{"formula": "tetragonal CrMn₂CoN (chromium manganese cobalt nitride)", "sg": "P4/mmm, tetragonal", "xc": "r2SCAN + SOC", "Cr orbital moment for magnetization along the c axis [μ_B]": -0.015, "Mn orbital moment for magnetization along the c axis [μ_B]": 0.006, "Co orbital moment for magnetization along the c axis [μ_B]": 0.081, "N orbital moment for magnetization along the c axis [μ_B]": -0.004, "Mn orbital moment for magnetization along the a axis [μ_B]": 0.009}
{"formula": "GdOsRhSi2", "sg": "I-4m2", "case": "189Os Mössbauer spectrum", "xc": "r²SCAN", "Os Mössbauer isomer shift with respect to the ¹⁸⁹Ir source [mm/s]": 0.07, "nuclear quadrupole coupling constant of osmium [mm/s]": 3.54, "Vzz(Os) [×10²¹ V/m²]": 4.96, "Os quadrupolar asymmetry parameter ηQ": 0.00}
{"formula": "alpha-GeTe", "sg": "R3m", "lab value": "shear modulus = 20 GPa (resonant ultrasound spectroscopy at room temperature), Young's modulus = 58.5 GPa (rhombohedral, ceramic, 300 K, derived from ultrasonic sound velocities), Poisson's ratio = 0.25 (rhombohedral, ceramic, 300 K, derived from ultrasonic sound velocities)", "xc": "r2SCANh", "aggregate shear modulus [GPa]": 23.7, "Young's modulus (isotropic average) [GPa]": 56.8, "isotropic transverse contraction ratio": 0.200, "elastic modulus C11 [GPa]": 91.8, "elastic modulus C12 [GPa]": 20.7, "elastic modulus C13 [GPa]": 18.4}
{"formula": "monoclinic Al₉Fe₂O₂₄Si₄", "sg": "C2/m, monoclinic", "xc": "r2SCAN+U shifted to the HSE06 gap", "ideal solar cell efficiency for a 0.5 μm thick absorber with direct absorption only [%]": 2.1}